Calculated properties

At the r²SCAN level, the tetragonal In2 Sn1 Te1(102) surface in #122 shows a surface formation energy of 0.42 J/m².

At the HSE06 level, monoclinic As2 Cu1 K4 Li1 in #12 shows a calculated smallest valence-to-conduction band separation at the same k-point of 1.82 eV and a calculated band-gap energy (incl. SOC) of 1.58 eV.

At the r²SCAN level, tetragonal Fe5 Te4 in #99 shows a bulk modulus K of 35 GPa.

At the r2SCAN+rVV10 level, trigonal Cs1 Ge3 Ni3 in #164 (remark: the magnetic order is undecided) shows a net magnetic moment μ of 0.02 Bohr magnetons per atom.

At the r²SCAN level, orthorhombic Ba1 Cu10 Mn1 S13 Sb4 in #42 (remark: the magnetic order is undecided) shows a max. atomic moment of 4.06 Bohr magnetons, a spontaneous magnetization of 0.10 T and an energy advantage of parallel spin alignment over the best alternative arrangement of 0.0 meV per magnetic atom.

Experimentally, TiO2 (rutile, P42/mnm) has a bulk modulus of 203 GPa (powder, isothermal, K' assumed 4, cubic anvil press XRD). At the r2SCAN+U level, TiO2 in C2/m shows a bulk modulus K of 186 GPa.

According to r2SCAN+rVV10, PtSiS in P213 has a shear modulus μ of 94 GPa and a Young's modulus E of 237 GPa.

At the r²SCAN level, monoclinic Hf3 La2 N7 Nb2 in #6 shows a formation energy of -1.61 eV per atom.

As measured, Sn (I41/amd) has a mean surface energy of 0.685 J/m² (solid-vapour, at the melting point). According to r2SCAN+rVV10, orthorhombic elemental tin in #63 (remark: with most of the surface rearranged) has an area-weighted mean surface energy from the Wulff construction of 0.64 J/m², a relative area of the most exposed facet family in the Wulff construction of 25 %, a flatness of the minimum-surface-energy crystal shape of 1.14, an elongation of the equilibrium crystal shape of 1.04, an ECS sphericity of 0.96 and an E_form (5 nm NP) of 0.282 eV per atom.

At the HSEsol level, orthorhombic Cs2 O3 Pb1 in #63 shows a calculated energy band gap of 3.02 eV.

According to the Bethe-Salpeter equation (on r2SCAN's bands), triclinic O47 Pd1 Sb32 in #1 has a Bethe-Salpeter binding energy E_b of the first singlet exciton of 0.405 eV and an exciton singlet–triplet splitting of 676.3 meV.

According to r²SCAN, tetragonal Ir1 Pt3 Si2 in #115 has a calculated energy band gap of 0.00 eV.

According to r2SCAN+U, monoclinic Co1 K16 Mo7 O32 in #6 has a bulk modulus K of 33 GPa.

At the r2SCAN+rVV10 level, rhombohedral Ag1 Al3 O10 V2 in #166 shows a net magnetic moment μ of 0.00 Bohr magnetons per atom.

Experiment gives GaSe (P63/mmc) a volume of 24.13 Å³/atom (diffraction). According to HSE06+D3, 2H beta-gallium monoselenide has a volume per atom of 23.7 Å3/atom.

At the r²SCAN level, the tetragonal Ba2 Gd5 Sb3 Te4(001) surface in #139 shows a surface formation energy of 0.27 J/m².